Simulation summary

Ti₅Hg₂C₃ in No. 166; r²SCAN; volume: 13.8 Å³ per atom
HfTiPd6 in P63/mmc; r²SCAN; volume: 15.3 Å³ per atom
WTeSe in No. 12; r²SCAN+rVV10; volume: 23.9 Å³ per atom
Cu₂HgSiTeS₃ in No. 8; r²SCAN; volume: 21.3 Å³ per atom
KPtN in No. 131; r²SCAN; volume: 20.6 Å³ per atom
Np2NiIr3 in R-3m; r²SCAN; volume: 17.3 Å³ per atom
ordered Ga₂Ge₀.₂₅Si₁.₇₅O₇ in No. 1; r²SCAN; volume: 11.1 Å³ per atom
GeMo₄S₈ in No. 216; r²SCAN+rVV10; volume: 17.8 Å³ per atom
CaHo₂O₄ in No. 227; HSE; volume: 15.5 Å³ per atom
Nb₃Sb in No. 223; r²SCAN; volume: 18.4 Å³ per atom; vs experiment: volume = 18.24 Å³/atom (diffraction)
Y₂Mo₃O₁₂ in No. 15; r²SCAN; volume: 13.4 Å³ per atom; vs experiment: Y2Mo3O12 (P-421m): volume = 16.54 Å³/atom (293 K, diffraction)
ordered Ba₀.₅Sr₀.₅NbO₃ in No. 225; r²SCAN; volume: 13.5 Å³ per atom
Nb₂S in No. 129; r²SCAN+rVV10; volume: 17.2 Å³ per atom
BaZnS₂ in No. 62; r²SCAN+rVV10; volume: 24.5 Å³ per atom
Ba₉Zn₄N in No. 87; r²SCAN+rVV10; volume: 37.8 Å³ per atom
SrTiO₃ in No. 148; r²SCAN; volume: 13.2 Å³ per atom; vs experiment: SrTiO3 (Pm-3m): volume = 11.85 Å³/atom (diffraction)